First-principles data

* SrHfPtAs2 (I-4m2): PBEsol mean atomic volume 22 Å^3/atom
* trigonal BeCd$_2$Te$_3$ (P3m1, No. 156): PBEsol (remark: without LO-TO splitting) top zone-centre optical mode 471 cm⁻¹
* BTe (Fmm2): DD-r2SCANH calculated minimum direct band gap 3.284 eV
* tetragonal BeZnS$_2$ (P-4m2, No. 115), ε_[001] = +3%, uniaxial: optB88-vdW mean atomic volume 17 Å^3/atom
* orthorhombic ScFeO$_3$ (Amm2, No. 38): PBEsol (remark: not the ground state) mean atomic volume 12 Å^3/atom
* trigonal Ti$_6$O (P-31m, No. 162), ε_[11-20] = +2%, uniaxial: HSE06 near-Fermi-level density of states (DOS, window half-width ≈ 0.2 eV) 0.462 states/eV per atom, strain energy 3.778 meV per atom, tension-positive uniaxial stress 4.005 GPa
* zinc-blende indium antimonide (F-43m, No. 216), ε_[110] = +3.6%, uniaxial: GAM (remark: without LO-TO splitting) top zone-centre optical mode 153 cm⁻¹ [measured: unstrained InSb (zincblende, F-43m): highest zone-centre phonon = 179.6 cm⁻¹ (300 K, polarized micro-Raman)]
* monoclinic La$_2$Pt$_2$Zn (C2/m, No. 12): HSEsol mean atomic volume 22 Å^3/atom
* rhombohedral ordered AlP$_{0.5}$Sb$_{0.5}$ (R3m, No. 160): r2SCAN (remark: without LO-TO splitting) top zone-centre optical mode 419 cm⁻¹
* triclinic ordered HgAs$_{1.25}$P$_{0.75}$ (P1, No. 1): PET-OMat-S (machine-learned potential) compression modulus 43 GPa
* Be3Zn2O5 (R3m): AM05 calculated minimum direct band gap 1.576 eV [measured: Be0.6Zn0.4O (alloy, wurtzite, P63mc): band gap = 5.01 eV]
* molybdenum trioxide-II (P2$_1$/m, No. 11), ε_[001] = -1.5%, uniaxial: r2SCAN+rVV10 first-shell O bond distance (max.) 1.940 Å, average transverse strain 0.172 %
* cubic Zr$_2$MoPt (Fm-3m, No. 225): mBEEF calculated energy gap 0.0 eV
* monoclinic Rb$_2$KInBr$_4$ (P2/m, No. 10): MACE-MPA-0 (machine-learned potential) formation energy per atom -1.6 eV per atom
* AlB2-type chromium diboride, shear strain of +0.75% between the [1-100] and [11-20] directions: HSE06 (remark: without LO-TO splitting) top zone-centre optical mode 936 cm⁻¹
* CoAl2Si (P63/mmc): SevenNet-l3i5 (machine-learned potential) mean atomic volume 13 Å^3/atom